Computed values

scheelite ScVO4
functional: PET-OMAD-S+D3(BJ) (machine-learned potential)
mean atomic volume: 10.1 Å^3/atom
measured: ScVO4 (I41/amd): volume = 11.72 Å³/atom (diffraction)

Nb8Ni3Au [C2/m, no. 12]
functional: HSE06
mean atomic volume: 15.8 Å^3/atom

La4CoPdN4 [Cmmm, no. 65]
functional: PBEsol
mean atomic volume: 17.0 Å^3/atom

V3Si2C2N3 [R3m, no. 160]
functional: SevenNet-l3i5 (machine-learned potential)
mean atomic volume: 8.5 Å^3/atom

ordered La2Ru2Al0.5Ga0.5 [C2, no. 5], -2.4% biaxial strain parallel to (100)
functional: HSE06
mean atomic volume: 21.6 Å^3/atom

ordered AgTlS1.5Te0.25Se0.25 [P1, no. 1]
functional: PET-MAD-S 1.6 (machine-learned potential)
mean atomic volume: 27.0 Å^3/atom

Ca6Mg2CN [P4/mmm, no. 123], P = 1 GPa
functional: HSE06
mean atomic volume: 25.8 Å^3/atom

Hg4Zn3Te7 [R3m, no. 160], ordered R3m structure with 29% unlike-atom pairs
functional: r²SCAN
mean atomic volume: 32.5 Å^3/atom

Cu2SnTe3 [Imm2, no. 44], P = 1 GPa
functional: HSE12s
mean atomic volume: 28.6 Å^3/atom

Sc2HfZr2Co2 [P1, no. 1], under uniaxial strain of +1% in the [100] direction
functional: PBEsol
mean atomic volume: 18.8 Å^3/atom

BaPdZn3 [Pm-3m, no. 221], P = 2 GPa
functional: LDA
mean atomic volume: 21.0 Å^3/atom

ZrNbGaC [P3m1]
functional: r²SCAN
mean atomic volume: 15.6 Å^3/atom

WPbS2Se2 [P3m1, no. 156]
functional: rev-vdW-DF2
mean atomic volume: 22.5 Å^3/atom

MnPt3Ni4 [P4/mmm], +0.5% biaxial strain in the (001) plane
functional: PBEsol
remark: not the ground state
mean atomic volume: 12.6 Å^3/atom

Au2Cu3 [I4/mmm, no. 139]
functional: PET-MAD-S 1.6 (machine-learned potential)
mean atomic volume: 13.9 Å^3/atom

SnHg2STe2 [P-3m1, no. 164]
functional: PBEsol
mean atomic volume: 25.7 Å^3/atom